formula & symmetry & case & method & cell volume per atom [Å³/atom] & experiment \\
\hline
SnCd3Se2Te2 & #99 & - & DFT (PBEsol) & 25.7 & - \\
GaCo4Mn3 & #141 & - & r2SCAN meta-GGA & 11.4 & - \\
Pt5Co & #123 & - & EAM (force field) & 14.3 & - \\
Fe3Cu & Pmm2 & - & DFT (PBEsol) & 11.1 & - \\
Pt2PdSe6 & P-31c & - & rVV10 & 21.7 & - \\
Si4CGe3 & #156 & - & DFT (PBEsol) & 18.3 & - \\
Ni4EuSb2 & #166 & - & HISS & 17.6 & - \\
wadsleyite (Mg2SiO4) & #74 & +1.2% biaxial strain in the (001) plane & PET-OMAD-S (machine-learned potential) & 9.8 & unstrained Mg2SiO4 (Imma): volume 9.63 Å³/atom (diffraction) \\
tetragonal TlInTe2 & I4/mcm & -1% biaxial strain in the (100) plane & DFT (PBEsol) & 31.0 & unstrained TlInTe2 (I4/mcm): volume 32.28 Å³/atom (diffraction) \\
Sr2CaCl6 & Immm & - & HSE06+D3 & 27.1 & - \\
MgTe & #136 & +0.5% uniaxial strain along [100] & r2SCAN meta-GGA & 35.1 & unstrained MgTe (P63mc): volume 32.42 Å³/atom (diffraction) \\
CoMnV6 & #65 & at 10 GPa & HSE06 hybrid DFT & 11.6 & - \\